Computed values

Ca2LaIn9 (space group P4/mmm) / DFT-r2SCAN / lattice parameter a: 4.720 angstrom / c-axis length: 14.06 angstrom
FeCo2PtNi4 (space group P4mm) / DFT-r2SCAN / lattice parameter a: 3.566 angstrom / c-axis length: 7.184 angstrom
tetragonal FrRb3Te2 (space group #115), substitutional phosphorus impurity at the tellurium site, 1 of 8 replaced / DFT-r2SCAN / lattice parameter a: 6.115 angstrom / c-axis length: 8.675 angstrom / avg. dopant–NN distance (8 neighbors): 3.662 angstrom / change in average atomic volume: -1.889 %
cubic FeIr3 (space group #221), substitutional magnesium impurity at the iron site, 1 of 8 replaced / DFT-PBEsol (remark: doubtful: the cells may be in different spin or electronic states, so their differences needn't come from the stated change) / lattice parameter a: 3.775 angstrom / avg. dopant–NN distance (12 neighbors): 2.719 angstrom / change in average atomic volume: 2.620 %
orthorhombic LaSi (lanthanum monosilicide) (space group #63) / DFT-r2SCAN / lattice parameter a: 4.611 angstrom / length of lattice vector b: 13.44 angstrom / c-axis length: 6.657 angstrom / calculated density: 5.380 g cm⁻³ / mean nearest-neighbour distance: 2.822 angstrom / average distance from La to its 6 nearest neighbors: 3.190 angstrom [observed: a = 4.562, b = 13.48, c = 6.626 Å (on the paper's own axes); LaSi (Pnma): density = 5.43 g/cm³ (X-ray)]
tetragonal Ba2Au2Al6Si3 (space group #107), substitutional iron impurity at the aluminum site (next to 1 Al and 4 Au), 1 of 12 replaced / DFT-r2SCAN / lattice parameter a: 4.436 angstrom / c-axis length: 27.35 angstrom / avg. dopant–NN distance (5 neighbors): 2.663 angstrom / change in average atomic volume: -0.337 %
cubic WMn2Al (space group #225) / DFT-PBEsol / lattice parameter a: 5.845 angstrom / calculated density: 10.66 g cm⁻³ / mean nearest-neighbour distance: 2.531 angstrom / min. internuclear distance: 2.531 angstrom
tetragonal MgLaPd2Ga (space group #119), substitutional calcium impurity at the lanthanum site, 1 of 5 replaced / DFT-r2SCAN / lattice parameter a: 4.141 angstrom / c-axis length: 11.83 angstrom / avg. dopant–NN distance (8 neighbors): 3.230 angstrom / change in average atomic volume: -0.807 %
trigonal Nb2SiSTe (space group #156) / r2SCAN+D3(BJ) / lattice parameter a: 3.589 angstrom / c-axis length: 9.279 angstrom / calculated density: 5.994 g cm⁻³ / mean nearest-neighbour distance: 2.570 angstrom / average distance from Te to its 3 nearest neighbors: 2.834 angstrom
Hf3Co7Ni2 (space group C2/m), Ru substituting for Ni, 1 in 6 / DFT-r2SCAN / lattice parameter a: 8.213 angstrom / length of lattice vector b: 4.749 angstrom / c-axis length: 8.540 angstrom / avg. dopant–NN distance (6 neighbors): 2.487 angstrom / change in average atomic volume: 0.780 %
monoclinic CsC2N5 (space group #15), substitutional boron impurity at the carbon site (2-fold site), 1 of 8 replaced / DFT-r2SCAN / lattice parameter a: 8.462 angstrom / length of lattice vector b: 11.15 angstrom / c-axis length: 6.902 angstrom / average distance from the impurity site to its closest neighbour: 1.308 angstrom / change in average atomic volume: 0.583 %
Nb5C4N (space group R-3m), O substituting for N, 1 in 4 / DFT-r2SCAN / lattice parameter a: 3.161 angstrom / c-axis length: 38.87 angstrom / avg. dopant–NN distance (6 neighbors): 2.391 angstrom / change in average atomic volume: 0.443 %
cubic Yb4Rh7Sb6 (space group #229), substitutional cobalt impurity at the rhodium site (6-fold site), 1 of 14 replaced / DFT-r2SCAN / lattice parameter a: 8.724 angstrom / avg. dopant–NN distance (6 neighbors): 2.786 angstrom / change in average atomic volume: 0.185 %
MnCl2Br2 (space group P-1) / rVV10 / lattice parameter a: 5.955 angstrom / length of lattice vector b: 6.879 angstrom / c-axis length: 6.879 angstrom
Cu2CoSnSe4 (space group I-42m), Pb substituting for Cu, 1 in 8 / DFT-r2SCAN / lattice parameter a: 5.733 angstrom / c-axis length: 11.52 angstrom / avg. dopant–NN distance (4 neighbors): 2.847 angstrom / change in average atomic volume: 4.697 %
monoclinic MnC6N6H8O2 (space group #12) / r2SCAN+rVV10 / lattice parameter a: 12.05 angstrom / length of lattice vector b: 7.484 angstrom / c-axis length: 6.433 angstrom
cubic Ta3Al2C (space group #213) / DFT-r2SCAN / lattice parameter a: 7.059 angstrom
hexagonal TiO2 (titanium dioxide) (space group #180) / DFT-PBEsol / lattice parameter a: 5.713 angstrom / c-axis length: 6.275 angstrom / calculated density: 2.243 g cm⁻³ / mean nearest-neighbour distance: 1.808 angstrom / average distance from Ti to its 4 nearest neighbors: 1.808 angstrom [observed: TiO2 (rutile, P42/mnm): density = 4.2 g/cm³]
Nb2Pt3S8Se2 (space group P-3m1) / r2SCAN+D3(BJ) / lattice parameter a: 3.510 angstrom / c-axis length: 27.83 angstrom
monoclinic Cu11Ga3 (space group #6) / DFT-r2SCAN / lattice parameter a: 4.463 angstrom / length of lattice vector b: 4.191 angstrom / c-axis length: 9.273 angstrom
beta-molybdenum diboride, substitutional palladium impurity at the molybdenum site, with 12.5% palladium / DFT-r2SCAN / lattice parameter a: 3.014 angstrom / c-axis length: 21.05 angstrom / avg. dopant–NN distance (10 neighbors): 2.422 angstrom / change in average atomic volume: 0.903 %
tetragonal LaPtAlSi2 (space group #107) / DFT-r2SCAN / lattice parameter a: 4.379 angstrom / c-axis length: 9.943 angstrom / calculated density: 7.265 g cm⁻³ / mean nearest-neighbour distance: 2.609 angstrom / min. internuclear distance: 2.439 angstrom
tetragonal MgIn2SnAs4 (space group #121), substitutional gallium impurity at the magnesium site, 1 of 4 replaced / DFT-r2SCAN / lattice parameter a: 6.103 angstrom / c-axis length: 12.04 angstrom / avg. dopant–NN distance (4 neighbors): 2.500 angstrom / change in average atomic volume: -0.131 %
rhombohedral Ti4CrC2N3 (space group #160), substitutional sulfur impurity at the nitrogen site (site 1 of 3), 1 of 12 replaced / DFT-r2SCAN / lattice parameter a: 3.045 angstrom / c-axis length: 36.98 angstrom / avg. dopant–NN distance (6 neighbors): 2.296 angstrom / change in average atomic volume: 2.863 %
hexagonal ordered NbSe1.5Te0.5 (space group #187), substitutional chlorine impurity at the tellurium site, 1 of 6 replaced / r2SCAN+D3(BJ) / lattice parameter a: 3.485 angstrom / c-axis length: 26.42 angstrom / avg. dopant–NN distance (3 neighbors): 2.527 angstrom / change in average atomic volume: -0.824 %
orthorhombic CaPtP (space group #26) / DFT-r2SCAN / lattice parameter a: 4.355 angstrom / length of lattice vector b: 8.324 angstrom / c-axis length: 6.530 angstrom / calculated density: 7.468 g cm⁻³ / mean nearest-neighbour distance: 2.544 angstrom / min. internuclear distance: 2.281 angstrom
monoclinic ZnAl2SnN4 (space group #6), substitutional bismuth impurity at the tin site, 1 of 4 replaced / DFT-r2SCAN / lattice parameter a: 5.347 angstrom / length of lattice vector b: 3.247 angstrom / c-axis length: 5.581 angstrom / avg. dopant–NN distance (4 neighbors): 2.206 angstrom / change in average atomic volume: 1.621 %
calciotantite (CaTa4O11) / DFT-HSE06 / lattice parameter a: 6.213 angstrom / c-axis length: 12.27 angstrom [observed: a = 6.217, c = 12.271 Å (diffraction)]
orthorhombic LaPd4Al (space group #65) / DFT-r2SCAN / lattice parameter a: 5.646 angstrom / length of lattice vector b: 8.724 angstrom / c-axis length: 4.427 angstrom
cubic perovskite strontium ferrate(IV), substitutional rhodium impurity at the iron site, with 12.5% rhodium / DFT-PBEsol / lattice parameter a: 3.798 angstrom / avg. dopant–NN distance (6 neighbors): 1.971 angstrom / change in average atomic volume: 0.903 %
hexagonal Ba3Ga2Al3 (space group #194), substitutional copper impurity at the gallium site, 1 of 8 replaced / DFT-r2SCAN / lattice parameter a: 5.971 angstrom / c-axis length: 14.55 angstrom / avg. dopant–NN distance (3 neighbors): 2.474 angstrom / change in average atomic volume: -0.386 %
tetragonal Sr2Ir3CuGa4 (space group #115), substitutional calcium impurity at the strontium site, with 25% calcium / DFT-r2SCAN / lattice parameter a: 4.278 angstrom / c-axis length: 10.23 angstrom / avg. dopant–NN distance (16 neighbors): 3.278 angstrom / change in average atomic volume: -1.273 %